DFT results

Calculations on KAgZnS2 in P2/c with r2SCAN yield a formation energy per atom of -0.88 eV atom⁻¹. Calculations on LiCaN in P42/mmc with PBEsol yield a formation energy per atom of -0.73 eV atom⁻¹. Experimentally, LiCaN (Pnma) has a formation enthalpy of -217 kJ/mol (powder, high-temperature oxide melt drop solution calorimetry). With RPA@r2SCAN, we obtain for BiTaO4 in Pnc2 a formation energy per atom of -2.32 eV atom⁻¹. With PBEsol, we obtain for NaYSSe in R3m a formation energy per atom of -1.80 eV atom⁻¹. With PBEsol, we obtain for Li4HfS4 in I-42m a formation energy per atom of -1.34 eV atom⁻¹. Calculations on HfNbCr4 in F-43m with PBEsol yield a formation energy per atom of -0.09 eV atom⁻¹. With MACE-MPA-0 (machine-learned potential), we obtain for M-YTaO4 in C2/c a formation energy per atom of -3.43 eV atom⁻¹. Experimentally, it has a formation enthalpy of -2067 kJ/mol (powder, 298 K, oxide melt solution calorimetry). Calculations on Ti2FeIr2PdAl2 in P-4m2 with SevenNet-l3i5 (machine-learned potential) yield a formation energy per atom of -0.88 eV atom⁻¹. Calculations on Ba5Bi2O2 in P4/mmm with MS1 yield a formation energy per atom of -1.77 eV atom⁻¹. Calculations on RhAl7 in P4/mmm with HSE06 yield a formation energy per atom of -0.31 eV atom⁻¹. Calculations on ZrNi2Si2 in I4/mmm with OFR2 yield a formation energy per atom of -0.83 eV atom⁻¹. Calculations on RbK2ScCl6 in R-3 with r2SCAN yield a formation energy per atom of -2.36 eV atom⁻¹.